When ordered W<sub>0.75</sub>Mo<sub>0.25</sub>S<sub>2</sub> (Imm2, orthorhombic) (+2.25% equibiaxial strain in (010), other strain components zero) is calculated with LDA, the mean electron mass is 0.53 m_e.
When CaCu5-type Co<sub>5</sub>La is calculated with PBE, the volume is 14.5 Å³/atom. Experimentally, Co5La (P6/mmm) has a volume of 14.96 Å³/atom (diffraction).
When ordered In<sub>0.2</sub>Ga<sub>0.4</sub>Al<sub>0.4</sub>Sb (R3m, rhombohedral) (strained +1.8% in shear between [11-20] and [1-100]) is calculated with PBEsol, the energy relative to the unstrained cell is 0.867 meV/atom and the shear stress is 0.520 GPa.
When CoGePd<sub>3</sub>Si<sub>3</sub> (Pm, monoclinic) (biaxial ε<sub>∥</sub> = -1%, (001) plane) is calculated with PBE, the density of states within about 0.2 eV of the Fermi level is 0.306 states/eV per atom, the energy relative to the unstrained cell is 2.027 meV/atom and the mean in-plane stress, positive in tension is -2.194 GPa.
We ran revPBE on tin disulfide (SnS<sub>2</sub>) (I-42d, tetragonal) (strained +1.2% in shear between [001] and [110]) and found that its mean electron mass is 0.31 m_e.
We ran PBEsol on ordered Sc<sub>0.6</sub>Al<sub>0.4</sub>N (C2/m, monoclinic) (uniaxial strain ε = +1.5% along [100]) and found that its lattice constant a is 10.22 Å, its lattice constant b is 3.042 Å, its lattice constant c is 7.496 Å, its density is 4.223 g/cm³, its mean distance to the nearest neighbour is 2.117 Å and its shortest distance from Al to its first shell of neighbours is 2.081 Å.
We ran SevenNet-0 (machine-learned potential) on CaZn2Cu3 (Cmmm) and found that its volume is 16.1 Å³/atom.
We ran PBE+D3 on dipotassium sodium hexafluoroaluminate (K<sub>2</sub>NaAlF<sub>6</sub>) (Fm-3m, cubic) (biaxial ε<sub>∥</sub> = -0.75%, (111) plane) (remark: doubtful) and found that its hole mass (harmonic mean over directions) is 3.876 m_e.
When bismuth antimonate (BiSbO<sub>4</sub>) (P-4m2, tetragonal) (under 5 GPa pressure) is calculated with optB88-vdW, the density of states within about 0.2 eV of the Fermi level is 0.279 states/eV per atom.
When MoPt2-type Pt<sub>2</sub>V is calculated with r²SCAN (remark: without LO-TO splitting), the top optical phonon is 230 cm-1.
We ran PBEsol on RuCoPd2Si8 (P4mm) and found that its density of states within about 0.4 eV of the Fermi level is 0.295 states/eV per atom.
When Co<sub>2</sub>Ga<sub>9</sub>Gd (P6/mmm, hexagonal) is calculated with PBE+U, the lattice constant a is 7.952 Å and the lattice constant c is 3.759 Å.
We ran PBEsol on ordered CaZr<sub>0.5</sub>Ti<sub>0.5</sub>O<sub>3</sub> (P4/mmm, tetragonal) (remark: doubtful) and found that its hole mass (harmonic mean over directions) is 1.443 m_e.
We ran PBEsol on RbSbF6 (R-3) (+2.4% biaxial strain in the (10-10) plane) and found that its volume is 17.1 Å³/atom.
When CoPt<sub>2</sub>Si<sub>6</sub> (I4/mmm, tetragonal) is calculated with PBE, the bulk modulus is 156 GPa.
When molybdenum (Mo) (under 3 GPa pressure) is calculated with PBE, the density of states within about 0.2 eV of the Fermi level is 0.628 states/eV per atom and the mean Fermi velocity is 7.909 10⁵ m/s.